Calculated properties

formula, space group, case, method, remark, average electron effective mass [m0], experimental value
BaSrHf2O6, P4/mmm, -1% uniaxial strain along [001], SCAN, -, 0.48, -
ScGe2TaO6, "Fm-3m, No. 225", -, TPSS, -, 0.28, -
ordered PbS0.25Se0.75, "Imma, No. 74", -, SCAN, -, 0.14, -
beta-zinc pyrovanadate, "C2/m, No. 12", "ε_[100] = -2.4%, uniaxial", LDA, -, 1.32, -
yttrium orthoaluminate (YAlO3), "Cm, No. 8", -, SCAN, -, 0.42, -
ordered Sn1.5Ge0.5SiN4, "Pm, No. 6", P = 6 GPa, r2SCAN, -, 0.28, -
germanium disulfide (GeS2), "P6222, No. 180", -, PBE, -, 0.17, -
Ga3PAs2, "P63mc, No. 186", "+1.6% equibiaxial strain in (10-10), other strain components zero", LAK, doubtful, 0.14, -
Ti2SnO6, "C2, No. 5", +1% isotropic strain within the (001) plane, PBEsol, doubtful, 2.28, -
wurtzite indium phosphide, "P63mc, No. 186", -, mBJ, -, 0.13, "InP (P63mc): electron mass = 0.078 m_e (nanostructure, along c, magneto-photoluminescence up to 29 T)"
zinc-blende GaP, F-43m, -1% biaxial strain in the (110) plane, revPBE, -, 0.35, "unstrained GaP (zincblende, F-43m): electron mass = 0.35 m_e (X minimum)"
MgGeNP, "P3m1, No. 156", "ε_[11-20] = +1%, uniaxial", optB88-vdW, -, 0.31, -
wurtzite H4NF, -, -, r2SCAN, -, 0.63, -
YAl3N4, "Pm-3m, No. 221", -, rSCAN, -, 0.27, -
AlN, F-43m, on the lattice of GaN, PBE, -, 0.38, -
InGaScAlO6, Cm, "+1.5% biaxial strain in the (001) plane, other dimensions held", PBEsol, -, 0.31, -
SnWO5, "Cc, No. 9", "ε_[010] = -2%, uniaxial", r2SCAN, doubtful, 1.37, -
ScCdInO4, "Imma, No. 74", -, r2SCAN, -, 0.28, -
ordered Cd0.5Mg1.5SnO4, "Imm2, No. 44", applied [010]–[100] shear of +2.25%, PBE, -, 0.26, -
GaNbC2, P63mc, -, PBE, doubtful: the gap is so narrow that the bands may be inverted, 0.34, -
ordered Ge0.5Si2.5N4, "Pm, No. 6", "-3.6% equibiaxial strain in (001), other strain components zero", vdW-DF-cx, -, 0.76, -
ordered CuIn0.75Ga0.25O2, "P2/m, No. 10", "ε_[100] = +2%, uniaxial", LDA, doubtful: the gap is so narrow that the bands may be inverted, 0.47, -
ordered Mg0.5Zn0.5O, "Cm, No. 8", P = 6 GPa, mBJ, -, 0.40, -
Nb3N5, "Cmcm, No. 63", "uniaxial ε_[100] = +3.6%, ε_⊥ = 0", PBE, -, 0.42, -
Ga4Al2P3Sb3, "P-4m2, No. 115", "ε_[110] = +2.4%, uniaxial", GLLB-SC, -, 0.08, -
copper(I) tetrachloroaluminate (CuAlCl4), "P-42c, No. 112", applied [001]–[110] shear of +1.5%, PBEsol, -, 0.40, -
Sr2GaNbO6, "Fm-3m, No. 225", -, RPBE, doubtful, 1.24, -
Na2PdC2, P-3m1, at 2.5 GPa, r2SCAN, -, 0.22, -
K2TaSbO6, Fm-3m, -, AM05, -, 0.34, -
AgH4InO4, "P2/m, No. 10", -, revPBE+D3(BJ), -, 0.37, -
aluminum niobate (AlNbO4), "P-4m2, No. 115", -, r2SCAN, doubtful, 0.75, -
Ga2Al2NP3, "Pm, No. 6", -, PBE, -, 0.18, -